Calculated properties

compound & symmetry & system & method & remark & result & measured \\
\hline
Ge2Sn2STe3 & P4mm & - & HSE06 & - & computed smallest valence-to-conduction band gap at the same k-point 0.632 eV; median ħω of optical transitions 1.862 eV & - \\
Lu4FeZn3 & P4/mmm & lattice fixed to that of Sc4FeZn3 & HSEsol & - & near-Fermi-level density of states (DOS, window half-width ≈ 0.2 eV) 0.515 states/eV per atom & - \\
C6H14AgN4O12 & P-1 & - & rVV10 & - & mean atomic volume 9.3 Å³/atom & - \\
MoTe2 & P-6m2 & - & r2SCAN & doubtful: it includes the strain energy of another functional's geometry & E_f -0.32 eV per atom & MoTe2 (P21/m): formation enthalpy = -84 kJ/mol (powder, 298.15 K, quoted from O'Hare and Hope) \\